First-principles data

PBEsol run on Cu2LaSi2 (No. 139) finished: mass density = 6.457 g cm⁻³, mean NN distance = 2.550 Å, lattice constant a = 4.102 Å, c-axis lattice parameter = 9.849 Å, mean La-site bond distance (CN = 16) = 3.174 Å; vs lab value: a = 4.152, c = 9.932 Å (ThCr2Si2 type, powder, 300 K, X-ray diffraction)
PBEsol run on AlGaSb2 (No. 156) finished: mass density = 4.878 g cm⁻³, mean NN distance = 2.656 Å, lattice constant a = 4.330 Å, c-axis lattice parameter = 7.133 Å, mean Sb-site bond distance (CN = 4) = 2.659 Å
PBEsol run on bcc Na, -1% (110) biaxial strain finished: mass density = 1.061 g cm⁻³, perpendicular strain ε_⊥ along the (110) normal = 1.083 %; vs lab value: unstrained Na (cubic, Im-3m): density = 0.971 g/cm³ (298 K)
PBEsol run on Ru2CaP2 (No. 139) finished: mass density = 6.441 g cm⁻³, mean NN distance = 2.479 Å, lattice constant a = 4.032 Å, c-axis lattice parameter = 9.648 Å, mean P-site bond distance (CN = 5) = 2.361 Å; vs lab value: a = 4.046, c = 9.771 Å (ThCr2Si2 type)
PBEsol run on La3PbTe4 (Pm-3m) finished: mass density = 7.103 g cm⁻³, mean NN distance = 3.212 Å, lattice constant a = 6.425 Å, mean nearest-neighbour (NN) distance of lanthanum for a coordination number of 6 = 3.212 Å, mean nearest-neighbour (NN) distance of lead for a coordination number of 6 = 3.212 Å
PBEsol run on face-centered cubic Pt, [110] axis strained uniaxially by -0.8% finished: mass density = 21.58 g cm⁻³, mean NN distance = 2.748 Å, d_min(Pt–first shell) = 2.748 Å, longest Pt bond length in the first coordination shell = 2.777 Å, ⟨ε_⊥⟩ = 0.313 %; vs lab value: unstrained Pt (Fm-3m): density = 21.45 g/cm³ (pure)
PBEsol run on Ti4CN3 (No. 221) finished: mass density = 5.406 g cm⁻³, mean NN distance = 2.112 Å, lattice constant a = 4.225 Å, mean nearest-neighbour (NN) distance of carbon for a coordination number of 6 = 2.112 Å, mean nearest-neighbour (NN) distance of nitrogen for a coordination number of 6 = 2.112 Å
PBEsol run on cubic InP (No. 216), [001] axis strained uniaxially by -1.5% finished: mass density = 4.786 g cm⁻³, mean NN distance = 2.542 Å, d_min(In–first shell) = 2.542 Å, longest In bond length in the first coordination shell = 2.542 Å, ⟨ε_⊥⟩ = 0.544 %; vs lab value: unstrained InP (F-43m): density = 4.81 g/cm³
PBEsol run on rock-salt CaO (No. 225) finished: mass density = 3.419 g cm⁻³, mean nearest-neighbour (NN) distance of calcium for a coordination number of 6 = 2.388 Å; vs lab value: density = 3.34 g/cm³ (cubic, 298 K)
PBEsol run on PtCu2Al (P-3m1) finished: mass density = 10.93 g cm⁻³, mean NN distance = 2.567 Å, lattice constant a = 2.721 Å, c-axis lattice parameter = 8.271 Å, mean Pt-site bond distance (CN = 12) = 2.689 Å
PBEsol run on half-Heusler LiMgP (F-43m) finished: mass density = 1.932 g cm⁻³, mean NN distance = 2.589 Å, lattice constant a = 5.980 Å, mean Mg-site bond distance (CN = 4) = 2.589 Å; vs lab value: a = 6.01 Å (cubic MgAgAs type (C1b, half-Heusler), X-ray powder diffraction)
PBEsol run on argutite (GeO2) finished: mass density = 6.139 g cm⁻³, mean NN distance = 1.885 Å, lattice constant a = 4.429 Å, c-axis lattice parameter = 2.885 Å, mean Ge-site bond distance (CN = 6) = 1.896 Å; vs lab value: density = 6.239 g/cm³ (tetragonal, 298 K), a = 4.396 Å (298 K, X-ray powder diffraction)
PBEsol run on Mo3Ir (P-6m2) finished: mass density = 13.21 g cm⁻³, mean NN distance = 2.727 Å, lattice constant a = 2.746 Å, c-axis lattice parameter = 9.240 Å, mean Mo-site bond distance (CN = 12) = 2.787 Å
PBEsol run on ScKTe2 (No. 166) finished: mass density = 4.486 g cm⁻³, mean NN distance = 3.058 Å, lattice constant a = 4.238 Å, c-axis lattice parameter = 24.22 Å, mean Sc-site bond distance (CN = 6) = 2.929 Å
PBEsol run on NbTa3 (No. 225) finished: mass density = 14.98 g cm⁻³, mean NN distance = 2.839 Å, lattice constant a = 6.557 Å, mean nearest-neighbour (NN) distance of niobium for a coordination number of 8 = 2.839 Å, mean nearest-neighbour (NN) distance of tantalum for a coordination number of 8 = 2.839 Å
PBEsol run on Al2GaP2N (No. 8) finished: mass density = 3.350 g cm⁻³, mean NN distance = 2.073 Å, lattice constant a = 12.02 Å, lattice parameter b = 3.591 Å, c-axis lattice parameter = 5.047 Å, β (conventional cell) = 114.7 deg
r²SCAN run on Pd2AuSbSn (P3m1) finished: mass density = 10.90 g cm⁻³, mean NN distance = 2.717 Å, lattice constant a = 4.493 Å, c-axis lattice parameter = 5.667 Å, mean Sb-site bond distance (CN = 8) = 2.914 Å
r²SCAN run on NbAlC (No. 160) finished: mass density = 5.789 g cm⁻³, mean NN distance = 2.094 Å, lattice constant a = 3.103 Å, c-axis lattice parameter = 13.61 Å, mean Al-site bond distance (CN = 3) = 2.014 Å
r²SCAN run on beta-Mg2Si, -1% (110) biaxial strain finished: mass density = 2.043 g cm⁻³, mean NN distance = 2.715 Å, d_min(Mg–first shell) = 2.715 Å, longest Mg bond length in the first coordination shell = 2.736 Å, perpendicular strain ε_⊥ along the (110) normal = 0.395 %; vs lab value: unstrained Mg2Si (cubic, Fm-3m): density = 1.94 g/cm³ (298 K)
PBEsol run on Al2CuPt (No. 10) finished: mass density = 9.312 g cm⁻³, mean NN distance = 2.608 Å, lattice constant a = 4.398 Å, lattice parameter b = 2.828 Å, c-axis lattice parameter = 4.805 Å, β (conventional cell) = 111.1 deg
r²SCAN run on WTa2N3 (No. 187) finished: mass density = 15.39 g cm⁻³, mean NN distance = 2.207 Å, lattice constant a = 2.917 Å, c-axis lattice parameter = 8.609 Å, mean W-site bond distance (CN = 6) = 2.193 Å
PBEsol run on Cu3Au-type Cu3Pd finished: mass density = 10.12 g cm⁻³, mean NN distance = 2.583 Å, lattice constant a = 3.653 Å, mean Pd-site bond distance (CN = 12) = 2.583 Å; vs lab value: a = 3.662 Å (α', ordered Cu3Au type)
PBEsol run on Ti2GaC MAX phase (P63/mmc) finished: mass density = 5.524 g cm⁻³, mean NN distance = 2.271 Å, lattice constant a = 3.045 Å, c-axis lattice parameter = 13.29 Å, mean Ga-site bond distance (CN = 12) = 2.925 Å; vs lab value: a = 3.07, c = 13.52 Å (MAX phase)
PBEsol run on Zr2NbCN2 (I4mm) finished: mass density = 7.497 g cm⁻³, mean NN distance = 2.229 Å, lattice constant a = 3.203 Å, c-axis lattice parameter = 13.61 Å, mean Zr-site bond distance (CN = 6) = 2.272 Å